DFT results

Within r2SCAN+rVV10, RbHg5Br11 (C2/m) is found to have a formation energy of -0.72 eV/atom. Within DFT-r2SCAN, Ba6PtAu2P (R3) is found to have an EFG tensor eigenvalue V_zz for P of -0.70 ×10²¹ V/m² and an EFG asymmetry parameter η at the P site of 0.00. Pd3PtB (Imma) was studied in DFT-r2SCAN, where its formation energy equals -0.24 eV/atom. FrAsP2O8 (P-3) was studied in DFT-r2SCAN, where its electron DOS effective mass equals 1.2 m_e, its 300 K effective density of conduction-band states N_C equals 3.2e+19 cm⁻³, its CB1–CB2 separation equals 2.55 eV, its hole effective mass m_p* equals 4.1 m_e, its m*_DOS,h equals 7.8 m_e and its N_V (300 K) equals 5.4e+20 cm⁻³. Sr9Tl4H (I4/m) was studied in DFT-r2SCAN, where its spectral width of the indefinite-permittivity range equals 0.00 eV and its average interband ε₂ between 800 and 2500 nm equals 22. Within r2SCAN shifted to the HSE06 gap, MgGaAlO4 (P4122) is found to have a photon energy at which the direct absorption coefficient reaches 1 μm⁻¹ of 5.60 eV, a calculated absorption threshold measured from the band-gap energy of 0.01 eV, a photon energy at which the direct absorption coefficient reaches 10 μm⁻¹ of 6.24 eV, a linear absorption coefficient (direct transitions, 589 nm) of 0.00 per μm and a limiting efficiency of a 0.5-micrometre-thick solar cell based on the direct absorption spectrum of 0.0 %. Within r2SCAN+rVV10, Y4SnS2 (Cmcm) is found to have an absorption cross section per unit volume of a small sphere in water from 400 to 700 nm of 19 μm²/μm³ and an absorption cross section per unit volume of a small sphere in water from 700 to 1350 nm of 9.4 μm²/μm³. Within r2SCAN shifted to the HSE06 gap + spin-orbit coupling, CaSb2Te4 (R-3m) is found to have an index of refraction at 589 nm for light polarized perpendicular to the c-axis of 4.97 and an index of refraction for c-polarized light (589 nm) of 5.27. GdYI6 (C2) was studied in r2SCAN+rVV10, where its average spin moment per Gd atom including induced moments equals 7 Bohr magnetons. Ti2PTe2 (R-3m) was studied in r2SCAN+rVV10, where its absorption cross section per unit volume of a small sphere in water from 400 to 700 nm equals 11 μm²/μm³ and its absorption cross section per unit volume of a small sphere in water from 700 to 1350 nm equals 4.3 μm²/μm³. AgBiSe2 (R-3m) was studied in r2SCAN + spin-orbit coupling, where its band gap E_g including spin-orbit coupling (r2SCAN) equals 0.84 eV. Measurements on AgBiSe2 (P-3m1) find a band gap of 0.6 eV (at an unstated temperature). Within r2SCAN+rVV10, K2CdZnAs2 (Ibam) is found to have an electron DOS effective mass of 0.41 m_e, a 300 K effective density of conduction-band states N_C of 6.5e+18 cm⁻³, a CB1–CB2 separation of 0.16 eV, a hole effective mass m_p* of 0.59 m_e, a m*_DOS,h of 1.6 m_e and a N_V (300 K) of 5e+19 cm⁻³. Eu2TcH6 (Fm-3m) was studied in DFT-r2SCAN, where its net magnetic moment μ equals 1.44 μB/atom. 1T-SnSeS was studied in DFT-r2SCAN, where its r²SCAN energy gap without spin-orbit interaction equals 1.22 eV. In the lab, SnSeS (alloy, P-3m1) shows a band gap of 1.59 eV (nanostructure, diffuse reflectance). CsRb2Tl3Br6 (C2/m) was studied in r2SCAN+rVV10, where its occupation n_6p per Tl atom equals 0.8, its occupation n_4p per Br atom equals 5.6 and its mean energy of the filled bromine 4p states measured from the valence band edge equals -1.31 eV. Within r2SCAN+U, Eu2UF8 (I4/mmm) is found to have a bare plasma frequency ω_pl of 0.23 eV, a root-mean-square Fermi velocity of 0.13 ×10⁵ m/s, a ρ·λ of 133 ×10⁻¹⁶ Ω m², a minimum plasma energy ħω_p of 0.13 eV, a maximum Drude plasma frequency of 0.27 eV and a resistivity–mean free path product along the best axis of 103 ×10⁻¹⁶ Ω m². PrBi2O4Br (P4/mmm) was studied in DFT-r2SCAN, where its average electron effective mass equals 0.28 m_e. Within DFT-r2SCAN, NbVRu (P4/nmm) is found to have a formation energy of -0.26 eV/atom. Within r2SCAN+rVV10 shifted to the HSE06 gap, C14H15NO2S2 (P21) is found to have a n (λ = 589 nm, E at 23° to c) of 1.64, an index of refraction at 589 nm along a principal axis tilted 43° from a of 1.85 and a real part of the refractive index for E ∥ b at 589 nm of 1.88. Within DFT-r2SCAN, Sb2(SO4)3 (P21/c) is found to have an average Bader volume per Sb atom of 17.9 Å3, an average Bader volume per S atom of 3.5 Å3 and an average Bader volume per O atom of 16.0 Å3. Sc2IrGa3 (P63/mmc) was studied in DFT-r2SCAN, where its shear modulus equals 90.9 GPa, its Young's modulus of elasticity equals 222 GPa, its Poisson's coefficient ν equals 0.22, its ρ equals 8.20 g/cm3, its modulus of hydrostatic compression equals 132 GPa and its A_U equals 0.20. Within r2SCAN+U+rVV10, RbCaMnI5 (C2/c) is found to have a mean net atomic charge of Rb from Bader analysis of 0.85 e, a mean net atomic charge of Ca from Bader analysis of 1.53 e, a mean net atomic charge of Mn from Bader analysis of 1.18 e and a mean net atomic charge of I from Bader analysis of -0.71 e. EuCd2As2 (P-3m1) was studied in r2SCAN+rVV10, where its mean net atomic charge of Eu from Bader analysis equals 1.38 e, its mean net atomic charge of Cd from Bader analysis equals 0.48 e and its mean net atomic charge of As from Bader analysis equals -1.17 e. Within DFT-r2SCAN, TmMn6Sn6 (P6/mmm) is found to have a Mn spin moment magnitude (with SOC, without 4f moments) of 3.57 Bohr magnetons and a total spin magnetization (SOC included, 4f moments excluded) of 0.06 μB per formula unit.